Calculated properties

LaYCd4 in Pmmm by r²SCAN (remark: the magnetic order is undecided) → net magnetic moment 0.04 μB/atom
LiScS$_{2}$ in P-3m1, #164 by r2SCAN+rVV10 → density 2.70 g/cm³, energy above competing phases 29 meV/atom, cohesive energy 5.01 eV/atom
Hg$_{5}$O in R-3m, #166, treated as non-magnetic by r2SCAN+rVV10 → formation energy -0.07 eV/atom
CaPdF$_{4}$ in I4/mcm, #140 by r²SCAN → net magnetic moment 0.00 μB/atom
ThMn2SiAs4 in I-42m by r²SCAN → density-of-states mass of the electrons 0.41 mₑ, electron mass in the lightest direction 0.30 mₑ, electron mass in the heaviest direction 0.51 mₑ, electrons' distance to the next band at their edge 0.53 eV, density-of-states mass of the holes 2.78 mₑ, hole mass in the lightest direction 0.62 mₑ
ordered PCl$_{1.5}$I$_{1.5}$ in P31m, #157 by rev-vdW-DF2 → net magnetic moment 0.00 μB/atom
B2 RbCl by HSE → theoretical least direct gap 6.43 eV; vs measured: RbCl (rock salt, Fm-3m): band gap = 8.5 eV (mostly low-temperature values)
SrGeTeO$_{6}$ in P312, #149 by r²SCAN → formation energy -1.97 eV/atom
Na2MgF4 in Pbam by r2SCAN+rVV10 → formation energy -3.37 eV/atom
MgInF$_{3}$ in Pm-3m, #221 by r2SCAN with independent particles and HSE06's gap, at long wavelengths → long-wave birefringence by independent particles 0.000, long-wave refractive index by independent particles 1.88
WO$_{3}$ in R3c, #161 by r2SCAN+U → net magnetic moment 0.00 μB/atom
Li$_{2}$In$_{3}$ in Cmmm, #65 by r²SCAN → formation energy -0.27 eV/atom
pyrite-type SiAs2 in Pa-3 by r²SCAN → volume 18.5 Å³/atom; vs measured: volume = 18.21 Å³/atom (diffraction)
half-Heusler LiInSn in F-43m, #216 by r²SCAN → density 5.26 g/cm³, energy above competing phases -43 meV/atom, cohesive energy 2.71 eV/atom
Tl$_{3}$CuSn$_{2}$S$_{6}$ in P6$_{3}$, #173 by r2SCAN, of the electrons alone, at long wavelengths → refractive index 3.180, birefringence 0.071
SrRh$_{6}$As$_{4}$ in P-6m2, #187 by GGA-PBEsol → coherence length without defects 1133 nm, product of λ and the phonons' mean square energy 139 meV², London penetration depth without defects 76 nm, logarithmic mean energy of the phonons that couple 16.4 meV
CsTl2TaSe4 in I-42m by r2SCAN+rVV10 → formation energy -0.91 eV/atom
SnO(SO$_{4}$) in C2/c, #15 by r2SCAN+rVV10 → theoretical band gap 3.81 eV
Ag2Te3 in C2/c by r2SCAN+rVV10 → volume 27.3 Å³/atom
SnB$_{2}$O$_{3}$F$_{2}$ in P31m, #157 by an optimally tuned hybrid with spin-orbit coupling → theoretical band gap 7.47 eV; vs measured: band gap = 5.1 eV (powder, UV-vis reflectance)
ScPdCu$_{4}$ in F-43m, #216 by r²SCAN → density 8.37 g/cm³, energy above competing phases -28 meV/atom, cohesive energy 4.30 eV/atom, states at Fermi level 0.70 per eV per atom
KAsF$_{6}$ in R-3, #148 by r2SCAN+rVV10 → density 2.74 g/cm³, cohesive energy 3.81 eV/atom
LiPd in Fd-3m, #227 by r²SCAN → volume 14.3 Å³/atom; vs measured: LiPd (P-6m2): volume = 13.85 Å³/atom (diffraction)
LiBiSe$_{2}$ in I4$_{1}$/amd, #141 by r2SCAN+rVV10 → net magnetic moment 0.00 μB/atom
cubic GaP (110) by r²SCAN → ionization energy 5.54 eV; vs measured: ionisation energy = 6.01 eV ((110) face)
LiAu5 in P-62m by r²SCAN → net magnetic moment 0.00 μB/atom
Mg$_{2}$P$_{2}$Se$_{6}$ in R-3, #148 by r2SCAN, of the electrons alone, at long wavelengths → birefringence 0.448, refractive index 2.460
Zr$_{3}$Te$_{2}$ in I4/mmm, #139 by anisotropic Eliashberg theory in PBEsol → superconducting temperature by anisotropic Eliashberg theory 0.0 K
rutile ZnF$_{2}$ in P4$_{2}$/mnm, #136 by r²SCAN → density 4.96 g/cm³, energy above competing phases -2559 meV/atom, cohesive energy 3.67 eV/atom; vs measured: density = 4.9 g/cm³ (tetragonal), cohesive energy = 3.63 eV per atom (heats of formation)
NaGe$_{2}$H$_{2}$(OH) in P-3m1, #164 by r2SCAN+rVV10, averaged at 300 K → mean hole mass 0.41 mₑ
monoclinic SrPdRh₂O₆ in C2/m, temperature: 300 by Boltzmann equation in PET-MAD, on a structure that the potential relaxed and DFT didn't → share of the lattice thermal conductivity that is tunnelling between modes at 300 K by the Boltzmann equation in a learned potential 1 %, share of the heat-carrying phonons' scattering that is by four-phonon collisions at 300 K by the Boltzmann equation in a learned potential 5 %, free path beyond which half of the heat is carried at 300 K by the Boltzmann equation in a learned potential 29.5 nm
calcite-type InBO$_{3}$ by HSE → theoretical band gap 4.71 eV; vs measured: band gap = 5.4 eV (powder)